Calculated properties

formula & space group & system & experiment & functional & remark & result \\
\hline
trigonal Mg$_{2}$Hg$_{3}$Zn$_{3}$S$_{8}$ & P3m1 & +1% (0001) biaxial strain & - & DFT-PBE & - & V/N 23.7 Å3/atom \\
GaAlSb2 & R3m & +2.4% biaxial strain in the (0001) plane & - & DFT-PBEsol & - & out-of-plane strain ε$_{⊥}$ for the (0001) orientation -1.256 % \\
rhombohedral Zr$_{2}$Co$_{2}$PSb & R3m & - & - & SevenNet-l3i5 (machine-learned potential) & - & V/N 17.7 Å3/atom \\
monoclinic MgSnZn$_{2}$O$_{4}$ & Cm & - & - & MACE-MPA-0 (machine-learned potential) & - & formation energy -1.66 eV/atom \\
Sr2AlMnO5F & Pmmm & - & - & MACE-MPA-0 (machine-learned potential) & not the ground state & Voigt–Reuss–Hill shear modulus 95.99 GPa; E$_{VRH}$ 231.9 GPa; Voigt-Reuss-Hill Poisson ratio ν$_{VRH}$ 0.208; polycrystalline longitudinal elastic wave velocity v$_{l}$ 7.124 km s⁻¹; aggregate shear-wave velocity V$_{S}$ 4.326 km s⁻¹; elastic Debye temperature θ$_{D}$ 629.9 K \\
trigonal ordered In$_{0.5}$Ga$_{0.5}$N & P3m1 & external pressure of 6 GPa & In0.5Ga0.5N (alloy, wurtzite, P63mc): band gap = 1.75 eV (film, 295 K, optical absorption) & GW (G₀W₀@PBE) & - & calculated E$_{gap}$ 0.90 eV \\
Li2O & Fm-3m & +3.6% biaxial strain in the (110) plane & - & WC & - & lowest optical phonon frequency at Γ (imaginary shown as negative) 352.9 cm-1 \\
tetragonal VSi$_{5}$C$_{6}$ & P$\bar{4}$m2 & external pressure of 2.5 GPa & - & revTPSS & - & D(E) averaged from about 0.4 eV below to about 0.4 eV above E$_{F}$ 0.174 states/eV per atom \\
Ta3AlC2 & P63/mmc & -1.5% biaxial strain in the (0001) plane & unstrained Ta3AlC2 (P63/mmc): volume = 13.18 Å³/atom (293 K, diffraction) & PET-OMAD-S (machine-learned potential) & - & V/N 12.8 Å3/atom \\
Hf2ZrTiO8 & Cm & -3% biaxial strain in the (010) plane & - & DFT-r2SCAN & doubtful & E(ε) − E(0) 30.10 meV per atom \\
Y2GeSiO7 & Cm & +2% uniaxial strain along [001] & - & DFT-PBEsol & - & E(ε) − E(0) 1.747 meV per atom; stress along the uniaxial loading direction (positive for tension) 2.256 GPa \\
CuBr-IV & P4/nmm & +2.25% biaxial strain in the (001) plane, other dimensions held & - & PBE+D3(BJ) & doubtful: a control may not isolate what it is meant to, or may not be quite as described & mean nearest-neighbor separation 2.515 Å; minimum first-shell distance around Cu 2.515 Å \\